We ran hybrid DFT (HSE06) on BaZrO3 (space group R-3) and found that its calculated VBM–CBM gap is 5.9 eV. Experiment gives BaZrO3 (cubic perovskite, Pm-3m) a band gap of 5.3 eV. We ran HSEsol on InGa2P3 (space group I-4m2) ((001)-plane biaxial strain: -3%) and found that its calculated VBM–CBM gap is 1.9 eV. When Sc2InAlN4 (space group C2/m) (under uniaxial strain of -0.8% in the [100] direction) is calculated with rSCAN, the calculated VBM–CBM gap is 2.0 eV. When TaWPd2 (space group P4mm) is calculated with DFT-PBEsol, the calculated VBM–CBM gap is 0.0 eV. We ran rVV10 on NbSe2IBr (space group P-1) and found that its calculated VBM–CBM gap is 0.8 eV. When Ba3OS2 (space group P-3m1) is calculated with GW (G₀W₀@r²SCAN), the calculated VBM–CBM gap is 3.4 eV. When PbZnSeTe (space group Cc) (lattice fixed to that of CdZnSeTe) is calculated with DFT (r2SCAN), the calculated VBM–CBM gap is 0.8 eV. When MgRhPtAl (space group F-43m) is calculated with rVV10, the calculated VBM–CBM gap is 0.0 eV. When NiCo3GeSi3 (space group R3) is calculated with SCAN, the calculated VBM–CBM gap is 0.0 eV. We ran DD-RSH-CAM on Cd2ZnS3 (space group Cmc21) and found that its calculated VBM–CBM gap is 3.1 eV. We ran DFT-PBEsol on SnSi5C2 (space group Amm2) and found that its calculated VBM–CBM gap is 0.0 eV. We ran ωB97X on B8P5Sb3 (space group Pm) and found that its calculated VBM–CBM gap is 5.5 eV. When ZnCd3O2S2 (space group C2) is calculated with DSH, the calculated VBM–CBM gap is 2.0 eV. We ran hybrid DFT (HSE06) on InAsS4 (space group I-4) and found that its calculated VBM–CBM gap is 3.1 eV. We ran TM on Bi2Te3-type In2Te3 and found that its calculated VBM–CBM gap is 0.0 eV. When In2Te3 (α, F-43m) is measured, the band gap is 1.2 eV (0 K). When 4H-ZnS is calculated with GW (G₀W₀@HSE06), the calculated VBM–CBM gap is 3.9 eV. In the lab, ZnS (P63mc) shows a band gap of 3.85 eV (4H). We ran r²SCAN50 on HfGe3O8 (space group Pm) and found that its calculated VBM–CBM gap is 8.4 eV. We ran TPSSh on B1 AlN (under +3.6% shear between [110] and [001]) and found that its calculated VBM–CBM gap is 5.3 eV. In experiments on unstrained AlN (P63mc), the band gap is 5.9 eV. We ran DFT-PBEsol on MgLa2YN (space group P4/mmm) (lattice fixed to that of MgLa2InN) and found that its calculated VBM–CBM gap is 0.0 eV. We ran TASK on ZnSiPSb (space group Cc) ((001)-plane biaxial strain: +1.5%) and found that its calculated VBM–CBM gap is 1.3 eV. We ran CAM-B3LYP on PbSnSSe (space group R3m) (under an applied pressure of 1 GPa) (remark: doubtful: it relaxed to a cell whose proportions differ from the given one's by over 8%) and found that its calculated VBM–CBM gap is 2.9 eV. When InCl (space group Cmcm) (+1.5% biaxial strain in the (001) plane) is calculated with DFT (r2SCAN), the calculated VBM–CBM gap is 1.4 eV. When Hf4SbC2As (space group P-6m2) is calculated with hybrid DFT (HSE06), the calculated VBM–CBM gap is 0.0 eV. When chalcopyrite MgSiAs2 (biaxially strained by +1.6% in the (100) plane, cell otherwise fixed) is calculated with WC, the calculated VBM–CBM gap is 1.2 eV. Measurements on unstrained MgSiAs2 (I-42d) find an optical gap of 1.83 eV (at an unstated temperature). We ran hybrid DFT (HSE06) on TiCu (space group P21/m) (lattice fixed to that of TiPt) and found that its calculated VBM–CBM gap is 0.0 eV. When CdP2 (space group Pna21) (under uniaxial strain of -0.5% in the [010] direction) is calculated with PBEsol+D3, the calculated VBM–CBM gap is 1.4 eV. As measured, unstrained CdP2 (P43212) has a band gap of 2.02 eV (single crystal, 293 K). We ran BEEF-vdW on AgZn5 (space group P-62m) and found that its calculated VBM–CBM gap is 0.0 eV. When BaSi2 (space group P6/mmm) (-3% biaxial strain in the (11-20) plane, other dimensions held) is calculated with hybrid DFT (HSE06), the calculated VBM–CBM gap is 0.0 eV. Experiment gives unstrained BaSi2 (phase not stated) a band gap of 1.3 eV (indirect, approximate). We ran hybrid DFT (HSE06) on WMoSi2 (space group Imm2) and found that its calculated VBM–CBM gap is 0.0 eV. We ran DD-PBE0 on CsKRbBiF6 (space group R3) and found that its calculated VBM–CBM gap is 8.8 eV. When BaLaZn2Ga2 (space group P-3m1) is calculated with rMS-RPBEl, the calculated VBM–CBM gap is 0.0 eV. We ran optB86b-vdW on SrPdAu4 (space group P-6m2) and found that its calculated VBM–CBM gap is 0.0 eV.